Computed values

r²SCAN predicts that Sc₂B₃N₅ (Imm2) has a V/N of 8 A^3/atom. PBEsol predicts that BaSr3Cl8 (Pm-3m) has a V/N of 29 A^3/atom. r²SCAN gives La6Zn4AlGa (I4/mmm) a V/N of 27 A^3/atom. rVV10 predicts that HfTi₂S₃Se₃ (P3m1) has a V/N of 22 A^3/atom. PBEsol gives cadmium dichloride (CdCl₂) (I4̄2d) a V/N of 30 A^3/atom. Measurements on CdCl2 (R-3m) find a volume of 24.94 Å³/atom (diffraction). PBEsol predicts that ZrMoRu (I4mm) has a V/N of 16 A^3/atom. PET-OMAD-S+D3(BJ) (machine-learned potential) gives HP3-silicon(IV) sulfide (+1.6% isotropic strain within the (110) plane) a V/N of 21 A^3/atom. Experimentally, unstrained SiS2 (I-42d) has a volume of 21.34 Å³/atom (diffraction). GFN1-xTB (tight binding) predicts that Ga4Al2As5Sb (P3m1) has a V/N of 24 A^3/atom. MACE-MPA-0 (machine-learned potential) gives RhCu₂Al₄ intermetallic (I4/mmm) a V/N of 15 A^3/atom. PBEsol predicts that AgCuSc2Se4 (I-42m) (-0.75% uniaxial strain along [001]) has a V/N of 25 A^3/atom. PBEsol predicts that SrCu (R-3m) (-2% uniaxial strain along [0001]) has a V/N of 29 A^3/atom. r²SCAN gives the lanthanum manganese oxide La₂MnO₄ (I4/mmm) a V/N of 14 A^3/atom.